| crystal | symmetry | system | functional | result | experiment |
|---|---|---|---|---|---|
| indium aluminum nitride InAlN2 | P3m1, No. 156 | under biaxial strain of -1.6% in the (0001) plane | PBE | energy relative to the unstrained cell 7.189 meV/atom; mean in-plane stress, positive in tension -5.192 GPa | - |
| δ′-niobium mononitride | P63/mmc, No. 194 | under biaxial strain of +2% in the (0001) plane | PBE | volume 11.0 Å³ per atom | unstrained NbN (P63/mmc): volume = 10.55 Å³/atom (diffraction) |